Y3GaP4 [Pm-3m] (on the lattice of Y3InP4) was studied in HSEsol, where its calculated band gap equals 0.0 eV.
Within GGA-PBEsol, zinc-blende CdS [F-43m] (remark: doubtful) is found to have a static dielectric constant of 10. When CdS (hexagonal, P63mc) is measured, the static permittivity is 8.9 (single crystal).
WMoO6 [Amm2] was studied in LDA (remark: doubtful: it includes the strain energy of another functional's geometry), where its formation energy equals -2.3 eV/atom.
tetragonal CsAuBr3 perovskite [I4/mmm] was studied in r²SCAN, where its density equals 5.406 g/cm³, its mean distance to the nearest neighbour equals 2.763 Å, its lattice constant a equals 7.806 Å, its lattice constant c equals 11.49 Å and its mean distance from the Br site to its first shell of neighbours equals 2.474 Å. Measurements on it find a = 7.787 Å (tetragonal distorted perovskite, single crystal, 298 K, single-crystal X-ray diffraction).